We ran HSE06 on the (11-20) surface of BaSrO2 (P-6m2) (3.6 Å film) and found that its ionization energy is 2.7 eV. In experiments on LuAuSi (P-6m2), a = 4.267 Å (single crystal, single-crystal diffractometry). When LuAuSi (P-6m2) is calculated with r2SCAN, the lattice parameter a is 4.281 Å, the c-axis lattice parameter is 7.184 Å, the D_calc is 11.65 g/cm3, the mean nearest-neighbor separation is 2.653 Å and the minimum distance between any two atoms is 2.521 Å.